First-principles data

C14H8N2S2 in P21/c by HSE06 → theoretical energy band gap 2.9 eV
Li3Zn(CO3)(PO4) in P21 by HSE06 → theoretical energy band gap 6.5 eV
Ba3Mg2Zn in P4/mmm by r2SCAN → theoretical energy band gap 0.0 eV
RaCa2In6O12 in P-6 by r2SCAN → theoretical energy band gap 2.7 eV
K3SbO4 in P2/c by HSE06 → theoretical energy band gap 3.7 eV
La6PtS5 in C2/m by HSE06 → theoretical energy band gap 0.0 eV
Fr2PaBr6 in Fm-3m by HSE06 → theoretical energy band gap 3.3 eV
Cu2GeS3 in Fdd2 by HSE06 → theoretical energy band gap 1.1 eV [lab value: Cu2GeS3 (Cc): band gap = 1.65 eV (powder, 295 K, quantum-efficiency edge)]
Co2NiZn in P4mm by r2SCAN → theoretical energy band gap 0.0 eV
V3SiN in Cmcm by r2SCAN → theoretical energy band gap 0.0 eV
Ag2InAsSe4 in P1 by HSE06 → theoretical energy band gap 0.7 eV
Tl3Ce2PaS6 in C2/m by HSE06 → theoretical energy band gap 0.0 eV